DFT results

Within r2SCAN, MnTe in P6₃/mmc (+1.5% equibiaxial strain in (11-20)) is found to have a largest atomic spin magnetic moment of 4.059 Bohr magnetons. As measured, MnTe (P63/mmc) has an ordered moment of 4.62 μB (for Mn, at 2 K, by neutron diffraction, on a single crystal).
Y2Cl3Br3 in Pm was studied in PBEsol, where its volume per atom equals 27.9 Å3/atom.